Calculated properties

| Compound | Symmetry | Case | Method | Result | experiment |
|---|---|---|---|---|---|
| monoclinic MoZr5 | #12 | +2.4% (001) biaxial strain | PET-OMat-S (machine-learned potential) | softest optical mode frequency at q = 0 (negative if unstable) 32.27 cm⁻¹ | - |
| 1T-platinum disulphide | #164 | pressure: 4.5 GPa | r²SCAN+D3(BJ) | volume 16.6 Å³ per atom | PtS2 (P-3m1) at ambient pressure: volume = 18.26 Å³/atom (diffraction) |
| tetragonal Zn2CdMgS4 | #121 | - | r²SCAN | average electron effective mass 0.21 m0 | - |
| tetragonal Zn2W2NbTa3 | #107 | - | PET-OMat-S (machine-learned potential) | volume 16.7 Å³ per atom | - |